compound  symmetry  case  method  calculated band-gap energy [eV]  expt.
ordered Rb0.5Cs0.5ScSe2  P-6m2  at the lattice parameters of RbCsSc2S4  PBEsol  1.0  -
HfSeH2  R3m  under biaxial strain of -2.25% in the (0001) plane  HSE06  1.0  -
Ta3Hg  Pm-3n  -  HSE12  0.0  -
ZnAsP  Cm  -  r2SCAN  0.0  -
NbNi5  F-43m  -  r²SCAN+rVV10  0.0  -
K2NaPO4  I-4  at the lattice parameters of K2NaSbO4  r2SCAN  4.0  -
Ti3Cu4  I4/mmm  uniaxial strain ε = -1% along [001]  PBEsol  0.0  -
hexagonal HfB2  -  uniaxial strain ε = +3% along [11-20]  rev-vdW-DF2  0.0  unstrained HfB2 (P6/mmm): band gap = 0 eV (a metal, no gap)
MgYLu2O  P4/mmm  on the lattice of MgYSc2O  r2SCAN  0.0  -
Ca4Bi6O13  Amm2  at 15 GPa  TASK  2.7  Ca4Bi6O13 (Amm2) at ambient pressure: band gap = 2.82 eV (powder, diffuse reflectance)
CaPdGa6  P4/mmm  at the lattice parameters of CaPdAl6  PBEsol  0.0  -
Ru2Co2Ni  P2/m  -  HSE06  0.0  -